DFT results

We ran DFT-r2SCAN on SrEuPI (space group C2/m) and found that its net magnetization is 1.8 μB/atom.
When orthorhombic LiFe2SbO6 (space group #43) is calculated with r2SCAN+U, the crystal density is 5.16 g/cc and the energy relative to competing phases is 145 meV atom⁻¹.
When tetragonal Sb2O3 (space group #92) is calculated with DFT-r2SCAN, the crystal density is 4.82 g/cc and the E_coh is 4.09 eV atom⁻¹. In experiments on Sb2O3 (phase not stated), the cohesive energy is 4.14 eV per atom (heats of formation). In experiments on Sb2O3 (valentinite, Pccn), the density is 5.8292 g/cm³ (298 K, X-ray diffraction).
When monoclinic MnTa2O5F2 (space group #15) is calculated with r2SCAN+U, the computed bandgap energy is 2.8 eV.
When tetragonal FeSO4 (space group #141) is calculated with DFT-r2SCAN, the formation energy per atom is -1.4 eV atom⁻¹. Experimentally, FeSO4 (phase not stated) has a formation enthalpy of -928.4 kJ/mol (298 K).
We ran DFT-r2SCAN on tetragonal Rb2K4O3 (space group #139) and found that its cell volume per atom is 23 Å³ per atom.
When tetragonal Mo5FeB2 (space group #140) is calculated with DFT-r2SCAN, the formation energy per atom is -0.2 eV atom⁻¹.
We ran DFT-HSE06 on rhombohedral InAsF6 (space group #148) and found that its computed smallest direct gap is 4.95 eV.
We ran DFT-r2SCAN on GdTiGe (space group I4/mmm) and found that its cell volume per atom is 22 Å³ per atom. In experiments on GdTiGe (I4/mmm), the volume is 21.28 Å³/atom (diffraction).
We ran DFT-r2SCAN on BaSrAuBi (space group F-43m) and found that its computed smallest direct gap is 1.10 eV.
When tetragonal BaHg2ZnTe4 (space group #121) is calculated with r2SCAN+rVV10, the cell volume per atom is 32 Å³ per atom.
We ran r2SCAN+rVV10 on monoclinic Cu2O(SeO3) (space group #12) and found that its cell volume per atom is 14 Å³ per atom.